rhombohedral Ta4HfCN4 in R3m, #160
functional: PBEsol
density of states within about 0.2 eV of the Fermi level: 0.353 states/eV per atom

hexagonal Ge3Pb2C3 in P-6m2, #187
functional: MVS
density of states within about 0.2 eV of the Fermi level: 0.363 states/eV per atom

rhombohedral GaAu2CoSc4 in R-3m, #166
functional: HSE06
formation energy: -0.57 eV per atom

rhombohedral TiHf3Se8 in R-3m, #166, under 6 GPa
functional: r²SCAN+rVV10
density of states within about 0.4 eV of the Fermi level: 0.136 states/eV per atom

tetragonal InYOS2 in P4/nmm, #129
functional: optB88-vdW
remark: doubtful
electron effective mass: 0.89 electron masses

orthorhombic In2Te3 in Fdd2, #43, lattice fixed to that of Sb2Te3
functional: PBEsol
mean distance to the nearest neighbour: 2.952 Å
mean distance from the In site to its 6 nearest neighbours: 3.059 Å

hexagonal ZnCaPH in P6_3mc, #186
functional: DD-RSH-CAM
calculated band gap: 1.73 eV

tetragonal AlCo4Ti5 in P4/mmm, #123
functional: SevenNet-l3i5 (machine-learned potential)
formation energy: -0.44 eV per atom

monoclinic Pb4S3Te in C2/c, #15
functional: HSE06
calculated smallest direct gap: 0.801 eV

triclinic C6H14Cl2N2O2Zn in P-1, #2
functional: rVV10
volume: 10.4 Å³ per atom
experiment: volume = 11.14 Å³/atom (150 K, diffraction)

tetragonal UPS in I4/mmm, #139
functional: PBEsol+SOC
remark: doubtful
calculated band gap: 0.00 eV
experiment: UPS (P4/nmm): band gap = 0 eV (a metal, no gap)

trigonal Mo2TaSe2Te4 in P3m1, #156
functional: rev-vdW-DF2
formation energy: -0.43 eV per atom

α-TeO2
functional: r2SCAN
onset of strong absorption (10 per μm): 3.762 eV
reflectance at 589 nm: 16.98 %
refractive index at 589 nm: 2.402
extinction coefficient at 589 nm: 0.000
refractive index at 193 nm: 1.918
extinction coefficient at 193 nm: 1.447
experiment: refractive index = 2.35

monoclinic Hg2SiGe2 in Cm, #8
functional: PET-OMAD-S (machine-learned potential)
volume: 23.4 Å³ per atom

La2Ni17 in R-3m
functional: PET-OMat-S (machine-learned potential)
lowest optical phonon at the zone centre (negative if imaginary): 74.56 cm⁻¹

monoclinic Zn2MgCa3N2As2 in Pm, #6
functional: GLLB-SC
electron effective mass: 0.17 electron masses

monoclinic InAuCoSb in P2/m, #10
functional: PBEsol
volume: 19.3 Å³ per atom

rhombohedral CaRb2Se2O8 in R-3m, #166, -2.25% (0001) biaxial strain
functional: r2SCAN
remark: doubtful
hole mass (harmonic mean over directions): 3.284 m_e

rhombohedral Sn2Co3Cr2 in R3m, #160, +2% (0001) biaxial strain
functional: v2-sregTM
magnetic moment: 0.73 μB per atom

rhombohedral Ni2Co3Pd2 in R3m, #160, -3% (11-20) biaxial strain
functional: PBEsol+DMFT
largest lasting moment of a d shell in the paramagnet: 1.347 μB
largest instantaneous moment of a d shell: 1.795 μB
mass enhancement of the quasiparticles: 3.077

orthorhombic Ga3Al3Rh4Ir2 in Pmmm, #47
functional: LDA
density of states within about 0.4 eV of the Fermi level: 0.384 states/eV per atom

orthorhombic Y4As3Bi in Cmmm, #65
functional: PET-OMat-S (machine-learned potential)
lowest optical phonon at the zone centre (negative if imaginary): 73.75 cm⁻¹

tetragonal ScBaGeF in P4/nmm, #129
functional: r2SCAN
shear modulus (Hill average): 22.96 GPa
Young's modulus (Hill average): 58.41 GPa
elastic constant C11: 92.95 GPa
elastic constant C12: 20.85 GPa
elastic constant C13: 31.15 GPa

rhombohedral NiCrF6 in R-3, #148, -3% equibiaxial strain in (0001), other strain components zero
functional: GAM
largest spin moment on one atom: 2.341 μB
energy relative to the unstrained cell: 6.904 meV/atom
mean in-plane stress, positive in tension: -2.727 GPa